| Crystal | Symmetry | Method | Heat of formation [eV/atom] | measured |
|---|---|---|---|---|
| RbPuO3(SeO3) | No. 1 | r²SCAN | -1.81 | - |
| Cs2Fe2O(PO4)2 | No. 2 | r2SCAN+U | -2.28 | - |
| Ba3Br2F4 | No. 139 | r²SCAN | -3.68 | - |
| BaSrBi4 | No. 6 | r2SCAN+rVV10 | -0.77 | - |
| Hf2ZnGe4 | Cmcm | r²SCAN | -0.41 | - |
| Ca2Ir4ZnSi3 | No. 115 | r²SCAN | -0.88 | - |
| NbRh4Ga5 | No. 123 | r²SCAN | -0.64 | - |
| SrMg2Ir2B | No. 123 | r²SCAN | -0.42 | - |
| TlVCl6 | No. 148 | r2SCAN+rVV10 | -1.28 | - |
| BaAu3Ge | No. 129 | r²SCAN | -0.58 | - |
| CuZrS3 | P21/m | r²SCAN | -1.11 | - |
| Zr2Co | C2/m | r²SCAN | -0.16 | Zr2Co (I4/mcm): formation enthalpy -79.19 kJ/mol (298 K, direct synthesis calorimetry) |
| LaYC3 | No. 199 | r²SCAN | -0.31 | - |
| Ba2Au4AlSn3 | No. 115 | r²SCAN | -0.64 | - |
| Ce4NpS10 | No. 87 | r²SCAN | -1.99 | - |
| Y6Co2Pt | No. 71 | r²SCAN | -0.33 | - |
| Co3Ni12Cu | No. 123 | r²SCAN | 0.02 | - |
| K2Li2PdO4 | No. 12 | r²SCAN | -1.43 | - |
| Zr2CuGe2 | C2/m | r²SCAN | -0.72 | - |
| Zr3CoNiRhAl3 | No. 174 | r²SCAN | -0.71 | - |
| MgPt2Al | No. 123 | r²SCAN | -1.03 | - |
| CaZrAl4 | No. 216 | r²SCAN | -0.39 | - |
| Rb2NiCl5 | No. 107 | r2SCAN+U+rVV10 | -1.48 | - |
| C10H10S8 | P-1 | r2SCAN+rVV10 | 0.09 | - |